crystal; symmetry; system; experimental value; functional; remark; result
Ge; Cmcm, #63; -; Ge (Fd-3m): volume 22.63 Å³/atom (298 K, diffraction); GFN1-xTB (tight binding); -; V/N 24.4 Å3/atom
Mo3ReS8; Imm2; neutral Re-on-Mo antisite (site 1 of 2), 24-atom cell, from the pure elements; -; r2SCAN+D3(BJ); doubtful: it includes the strain energy of another functional's geometry; E_form 1.80 eV